Simulation summary

According to HSEsol, LiFeC2O6 [R-3] (remark: not the ground state) has a calculated energy band gap of 3.30 eV.

According to hybrid DFT (HSE06), CoSnF6 [R-3] has a calculated energy band gap of 3.99 eV.

According to HISS, ZrPdSi [Pnma] (at p = 2 GPa) has a calculated energy band gap of 0.00 eV.

At the SG4 level, Nb3CoBi [P21/m] shows a calculated energy band gap of 0.00 eV.

At the HISS level, C5FeO5 [C2/c] ((001) in-plane biaxial strain of -1%) shows a calculated energy band gap of 5.43 eV.

According to DFT-PBEsol, BaCo2O3 [Cmmm] has a calculated energy band gap of 0.00 eV.

According to HISS, Ag4In3Sn3 [P2/c] (using the Ni4In3Sn3 cell parameters) has a calculated energy band gap of 0.00 eV.

At the HSE06+D3 level, ordered Ta0.5Nb0.5I3Br [C2] (-0.75% axial strain in the [010] direction) shows a calculated energy band gap of 0.86 eV.

At the WC level, LaAu2Li2 [I4/mmm] shows a calculated energy band gap of 0.00 eV.

At the PBEsol0 level, Ba2TiSnO6 [P4/mmm] shows a calculated energy band gap of 4.93 eV.

At the DFT (LDA) level, MgMn2O8 [P-3m1] shows a calculated energy band gap of 1.65 eV.

According to HSE06+D3(BJ), CuSn2Zn3O6 [P4mm] (remark: doubtful: a missing or small moment may come from starting with too little spin, or none) has a calculated energy band gap of 0.00 eV.

At the HSE06+D3(BJ) level, TiNbZrS3Se3 [R3] shows a calculated energy band gap of 0.00 eV.

According to DFT (r2SCAN), TiMo4In [F-43m] (using the TiFe4In cell parameters) has a calculated energy band gap of 0.00 eV.

According to DFT (r2SCAN), Cu2Ge2SSe3 [I4/mmm] (at 4 GPa) has a calculated energy band gap of 0.00 eV.

At the vdW-DF3-opt1 level, NiBi2O6 [Pnnm] shows a calculated energy band gap of 0.00 eV.

According to DFT (r2SCAN), Co3PdTe8 [C2/m] has a calculated energy band gap of 0.00 eV.

At the hybrid DFT (HSE06) level, LaKSeTe [R3m] (using the LaTlSeTe cell parameters) shows a calculated energy band gap of 2.38 eV.

At the HISS level, V4CoNi3Si4 [Pmm2] shows a calculated energy band gap of 0.00 eV.

At the DD-r²SCANH level, WMo2Se6 [P-6m2] ((0001) in-plane biaxial strain of -3%) shows a calculated energy band gap of 1.50 eV.

At the hybrid DFT (HSE06) level, Ge3O4 [Pbam] shows a calculated energy band gap of 2.34 eV.

According to HSE06+D3(BJ), 1T-NbSe2 [P-3m1] has a calculated energy band gap of 0.00 eV. Measurements on NbSe2 (trigonal prismatic polymorph) find a band gap of 0 eV (a metal, no gap).

At the DFT-PBEsol level, Sr3MoO6 [P21/c] ((100) in-plane biaxial strain of +1%) shows a calculated energy band gap of 2.31 eV.

At the PBEsol+D3(BJ) level, Al6P2AsSb3 [P3m1] shows a calculated energy band gap of 0.19 eV.

At the DFT (LDA) level, Rh5Cu3 [Cmmm] (on the lattice of Pt5Cu3) shows a calculated energy band gap of 0.00 eV.

At the hybrid DFT (HSE06) level, NaSO4 [P-1] shows a calculated energy band gap of 6.70 eV.

At the hybrid DFT (HSE06) level, ZrPtSi3 [P2/m] (on the lattice of ZrNiSi3) shows a calculated energy band gap of 0.00 eV.

According to hybrid DFT (HSE06), ZrNb4 [C2/m] has a calculated energy band gap of 0.00 eV.

According to hybrid DFT (HSE06), B2 FeAl ((111) in-plane biaxial strain of +0.8%) has a calculated energy band gap of 0.00 eV. In experiments on unstrained FeAl (Pm-3m), the band gap is 0 eV (metallic, no gap).

At the TM level, La2YBiTe2 [Imm2] (+2.4% strain along the [001] axis, no transverse cell relaxation) shows a calculated energy band gap of 0.00 eV.

At the hybrid DFT (HSE06) level, Al7N3Sb2As2 [P1] (using the Ga7N3Sb2As2 cell parameters) shows a calculated energy band gap of 1.30 eV.

At the MS0 level, LuAuSi [P-6m2] (+2.25% strain along the [0001] axis, no transverse cell relaxation) shows a calculated energy band gap of 0.00 eV.